Calculated properties

1. V$_{2}$P$_{4}$S$_{13}$ (space group P$\bar{1}$, no. 2): r²SCAN+rVV10 first-order pressure coefficient of the electronic gap -54.3 meV/GPa, calculated dE_g/d ln V 0.83 eV, calculated hydrostatic deformation potential of the lowest direct gap (dE/d ln V) 0.71 eV, logarithmic volume derivative of the magnetic moment 0.07, bulk modulus of elasticity 15.3 GPa
2. copper germanium sulphide (space group Cmc2$_{1}$, no. 36): r2SCAN first-order pressure coefficient of the electronic gap 52.4 meV/GPa, calculated dE_g/d ln V -4.27 eV, calculated hydrostatic deformation potential of the lowest direct gap (dE/d ln V) -4.27 eV, bulk modulus of elasticity 81.5 GPa
3. C$_{8}$H$_{9}$N$_{3}$O$_{2}$S$_{2}$ (space group P$\bar{1}$, no. 2): r²SCAN+rVV10 first-order pressure coefficient of the electronic gap -12.8 meV/GPa, calculated dE_g/d ln V 0.18 eV, calculated hydrostatic deformation potential of the lowest direct gap (dE/d ln V) 0.14 eV, bulk modulus of elasticity 14.2 GPa
4. Mg$_{4}$MnO$_{5}$ (space group C2/m, no. 12): r²SCAN+U first-order pressure coefficient of the electronic gap 29.3 meV/GPa, calculated dE_g/d ln V -4.82 eV, calculated hydrostatic deformation potential of the lowest direct gap (dE/d ln V) -5.10 eV, logarithmic volume derivative of the magnetic moment 0.07, bulk modulus of elasticity 165 GPa
5. In2(BF4)F (space group Cm): r²SCAN+rVV10 first-order pressure coefficient of the electronic gap 198 meV/GPa, calculated dE_g/d ln V -5.56 eV, calculated hydrostatic deformation potential of the lowest direct gap (dE/d ln V) -5.62 eV, bulk modulus of elasticity 28.1 GPa
6. molybdic anhydride (space group P$\bar{1}$, no. 2): r2SCAN first-order pressure coefficient of the electronic gap 112 meV/GPa, calculated dE_g/d ln V -3.16 eV, calculated hydrostatic deformation potential of the lowest direct gap (dE/d ln V) -3.16 eV, bulk modulus of elasticity 28.1 GPa
7. Pb$_{3}$FeF$_{9}$·H$_{2}$O (space group P$\bar{1}$, no. 2): r²SCAN+U first-order pressure coefficient of the electronic gap -62.5 meV/GPa, calculated dE_g/d ln V 3.18 eV, calculated hydrostatic deformation potential of the lowest direct gap (dE/d ln V) 3.07 eV, logarithmic volume derivative of the magnetic moment 0.01, bulk modulus of elasticity 50.8 GPa
8. YbHCl (space group P4/nmm, no. 129): r2SCAN first-order pressure coefficient of the electronic gap -54.1 meV/GPa, calculated dE_g/d ln V 2.51 eV, calculated hydrostatic deformation potential of the lowest direct gap (dE/d ln V) 2.32 eV, bulk modulus of elasticity 46.4 GPa
9. (NH4)2MgF4 (space group P21/c): r²SCAN+rVV10 first-order pressure coefficient of the electronic gap 121 meV/GPa, calculated dE_g/d ln V -6.11 eV, calculated hydrostatic deformation potential of the lowest direct gap (dE/d ln V) -6.11 eV, bulk modulus of elasticity 50.6 GPa
10. RbH$_{3}$P$_{2}$O$_{6}$ (space group P$\bar{1}$, no. 2): r2SCAN first-order pressure coefficient of the electronic gap 182 meV/GPa, calculated dE_g/d ln V -3.76 eV, calculated hydrostatic deformation potential of the lowest direct gap (dE/d ln V) -2.32 eV, bulk modulus of elasticity 20.7 GPa
11. neodymium copper oxide (space group Cmce, no. 64): r2SCAN (remark: 4f levels left out; 4f moments left out) first-order pressure coefficient of the electronic gap 5.6 meV/GPa, calculated dE_g/d ln V -0.80 eV, calculated hydrostatic deformation potential of the lowest direct gap (dE/d ln V) -0.60 eV, logarithmic volume derivative of the magnetic moment 0.39, bulk modulus of elasticity 144 GPa
12. Ga$_{3}$AlN$_{4}$ (space group Cm, no. 8): r2SCAN first-order pressure coefficient of the electronic gap 36.3 meV/GPa, calculated dE_g/d ln V -7.30 eV, calculated hydrostatic deformation potential of the lowest direct gap (dE/d ln V) -7.30 eV, bulk modulus of elasticity 201 GPa
13. Mn$_{2}$Ta$_{2}$O$_{7}$ (space group C2/m, no. 12): r²SCAN+U first-order pressure coefficient of the electronic gap -60.1 meV/GPa, calculated dE_g/d ln V 5.54 eV, calculated hydrostatic deformation potential of the lowest direct gap (dE/d ln V) 3.87 eV, logarithmic volume derivative of the magnetic moment 0.04, bulk modulus of elasticity 92.2 GPa
14. C$_{4}$H$_{8}$Cl$_{3}$MoO$_{2}$ (space group P$\bar{1}$, no. 2): r²SCAN+rVV10 first-order pressure coefficient of the electronic gap -31.7 meV/GPa, calculated dE_g/d ln V 0.42 eV, calculated hydrostatic deformation potential of the lowest direct gap (dE/d ln V) 0.40 eV, logarithmic volume derivative of the magnetic moment 0.08, bulk modulus of elasticity 13.4 GPa
15. tetragonal CsPb2Cl5 (space group I4/mcm): r²SCAN+rVV10 first-order pressure coefficient of the electronic gap -42.2 meV/GPa, calculated dE_g/d ln V 0.77 eV, calculated hydrostatic deformation potential of the lowest direct gap (dE/d ln V) 0.18 eV, bulk modulus of elasticity 18.3 GPa [expt.: bulk modulus 13.1 GPa (tetragonal layered, single crystal, 300 K, high-pressure single-crystal X-ray diffraction)]
16. K$_{3}$NaTh$_{2}$O$_{6}$ (space group C2/c, no. 15): r2SCAN first-order pressure coefficient of the electronic gap 95.5 meV/GPa, calculated dE_g/d ln V -5.90 eV, calculated hydrostatic deformation potential of the lowest direct gap (dE/d ln V) -5.90 eV, bulk modulus of elasticity 61.8 GPa